{"compound": "BAs", "space_group": "Fm-3m", "method": "MACE-MPA-0 (machine-learned potential)", "average volume per atom [A^3/atom]": 12.7, "measured": "BAs (F-43m): volume = 13.63 Å³/atom (diffraction)"}